DFT results

We ran r²SCAN on ZnSc3InGa4TiO15 (P21) (remark: without LO-TO splitting) and found that its highest zone-center phonon frequency is 722 cm-1.
When Tl<sub>4</sub>WO<sub>5</sub> (I4, No. 79) is calculated with r²SCAN (remark: without LO-TO splitting), the highest zone-center phonon frequency is 757 cm-1.
As measured, MgO (rocksalt, Fm-3m) has a highest zone-centre phonon of 396.5 cm⁻¹ (single crystal, 295 K, infrared reflectance). We ran r²SCAN on MgO (P6<sub>3</sub>/mmc, No. 194) (remark: without LO-TO splitting) and found that its highest zone-center phonon frequency is 718 cm-1.
When Zn<sub>4</sub>Ga<sub>3</sub>Al<sub>5</sub>O<sub>16</sub> (R32, No. 155) is calculated with HSE (remark: without LO-TO splitting), the highest zone-center phonon frequency is 766 cm-1.
We ran HSE on CaGaTaO5 (C2/c) (remark: without LO-TO splitting) and found that its highest zone-center phonon frequency is 921 cm-1.
When Mg<sub>3</sub>Nb<sub>2</sub>O<sub>8</sub> (C2/m, No. 12) is calculated with r²SCAN (remark: without LO-TO splitting), the highest zone-center phonon frequency is 853 cm-1.
When Mg<sub>2</sub>ScTaO<sub>6</sub> (R3, No. 146) is calculated with r²SCAN (remark: without LO-TO splitting), the highest zone-center phonon frequency is 789 cm-1.
When Li<sub>4</sub>Be<sub>3</sub>V<sub>3</sub>O<sub>12</sub>Cl (P-43n, No. 218) is calculated with r2SCAN+U (remark: without LO-TO splitting), the highest zone-center phonon frequency is 953 cm-1.
We ran HSE on Mg<sub>4</sub>Ti<sub>3</sub>O<sub>10</sub> (C2, No. 5) (remark: without LO-TO splitting) and found that its highest zone-center phonon frequency is 768 cm-1.
When Ba3ZnO4 (R-3c) is calculated with r²SCAN (remark: without LO-TO splitting), the highest zone-center phonon frequency is 579 cm-1.
We ran r²SCAN on Sc2TiO5 (Cmc21) (remark: without LO-TO splitting) and found that its highest zone-center phonon frequency is 746 cm-1.
We ran r²SCAN on Pb<sub>3</sub>TiO<sub>5</sub> (Pmc2<sub>1</sub>, No. 26) (remark: without LO-TO splitting) and found that its highest zone-center phonon frequency is 772 cm-1.